Simulation summary

The (11-1) surface of Cd8Sb2Te5 in C2/c was studied in r²SCAN+rVV10 (remark: may be polar), where its specific surface energy equals 0.4 J m⁻².

Within r²SCAN+rVV10, BaPdSi in P-6m2 is found to have a ΔEf of -0.6 eV atom⁻¹.

Cs3TiS3 in P-1 was studied in DFT-HSE06, where its calculated lowest direct bandgap equals 1.36 eV and its calculated E_gap with SO coupling equals 1.29 eV.

Within DFT-r2SCAN, the (010) surface of Nb2Sn2O7 in C2/m is found to have a specific surface energy of 0.2 J m⁻².

Within DFT-r2SCAN, Ni3CuO in Pm-3m is found to have a rigidity modulus of 61 GPa and a Young's modulus of 165 GPa.

AlInS2 in I4/mcm was studied in DFT-HSE06, where its calculated lowest direct bandgap equals 0.61 eV.

The (01-18) surface of Sn2CdAs2 in R-3m was studied in r²SCAN+rVV10, where its work function φ equals 4.3 eV.

Within DFT-r2SCAN, CrSi2P4 in R3m is found to have a density ρ of 2.93 g/cm^3, an energy above the convex hull of competing phases of 48 meV/atom and a cohesive energy of 4.01 eV atom⁻¹.

The (110) surface of Al3GaAs4 in P-43m was studied in DFT-r2SCAN (remark: on (110), with the saddle 1.27 eV below the gas), where its ΔE‡_diss from NH3(g) (r²SCAN) equals 0.00 eV.

The (001) surface of Ir8Na9O24 in P-1 (slab: large) was studied in RPBE (remark: relaxed again to a volume 9% larger than its try's), where its Ead of O using RPBE equals 3.22 eV, its adsorption energy of OOH calculated with the RPBE functional equals 4.39 eV and its RPBE adsorption energy of O relative to that of OOH equals -1.17 eV.

GeSiO4 in C2 was studied in DFT-HSE06, where its calculated lowest direct bandgap equals 6.23 eV.

Within DFT-PBEsol, ScWC in Imma is found to have a magnetization M of 0.0 μB per atom.

NbTe2I2 in P-1 was studied in r²SCAN+rVV10, where its rigidity modulus equals 13 GPa and its Young's modulus equals 33 GPa.

Mo2ZnCu2O8 in R3 was studied in DFT-r2SCAN, where its mean atomic volume equals 15 Å3/atom.

Rh2NbTi in I4/mmm was studied in DFT-r2SCAN, where its ΔEf equals -0.6 eV atom⁻¹.

Experimentally, GeS2 (orthorhombic, Fdd2) has a density of 3.01 g/cm³ (298 K). Experimentally, GeS2 (phase not stated) has a cohesive energy of 3.63 eV per atom (heats of formation). Within r²SCAN+rVV10, GeS2 in P3221 is found to have a density ρ of 2.15 g/cm^3, an energy above the convex hull of competing phases of 66 meV/atom and a cohesive energy of 3.74 eV atom⁻¹.

Pt4Ni3CoMn in Cm was studied in DFT-r2SCAN, where its rigidity modulus equals 80 GPa and its Young's modulus equals 212 GPa.

Within DFT-HSE06, Bi3SbO8 in P-1 is found to have a calculated energy gap of 3.0 eV.

Al2InP3 in Cmc21 was studied in DFT-r2SCAN, where its ΔEf equals -0.6 eV atom⁻¹.

The (102) surface of Pt5Mg3B in Pmc21 was studied in DFT-r2SCAN, where its specific surface energy equals 1.6 J m⁻².

Within DFT-HSE06, ReBi4AgO10 in P-1 is found to have a calculated energy gap of 2.1 eV.

Cs2Hg2I4Br2·H2O in Pc was studied in r²SCAN+rVV10, where its magnetization M equals 0.0 μB per atom.

Within r²SCANh, PtTe15O48 in R-3 is found to have a calculated energy gap of 0.8 eV.

Within r²SCAN+U, FeNi23Zn6O30 in Cm is found to have an energy above the convex hull of competing phases of 30 meV/atom.

TcSn4Hg3Ag8Te8Se8 in C2 was studied in DFT-HSE06, where its calculated energy gap equals 0.3 eV.

Within DFT-r2SCAN, Pd3Ni2Fe in Cmmm is found to have a maximum on-site magnetic moment of 3.46 μ_B, a saturation magnetization of 0.90 T, an abs((N_↑ − N_↓)/(N_↑ + N_↓)) at EF of 58 % and an energy change from FM to the most stable non-FM ordering of 58 meV per magnetic atom.

Al2AuCuO4 in R-3m was studied in DFT-HSE06, where its mean atomic volume equals 11 Å3/atom.

Within r²SCAN+rVV10, InNb in P4/nmm is found to have a magnetization M of 0.0 μB per atom.

AlRe5WV3 in I4/mmm was studied in DFT (LDA), where its mean atomic volume equals 14 Å3/atom.

In experiments on Ti7O13 (P-1), the volume is 10.52 Å³/atom (diffraction). Ti7O13 in C2/m was studied in DFT-r2SCAN, where its mean atomic volume equals 11 Å3/atom.

In5Rh4Li in C2/m was studied in r²SCAN+rVV10, where its magnetization M equals 0.0 μB per atom.

The (001) surface of ScNiBa3SiO4 in P4/nmm (without spin polarization) was studied in r²SCAN+rVV10, where its work function φ equals 1.3 eV.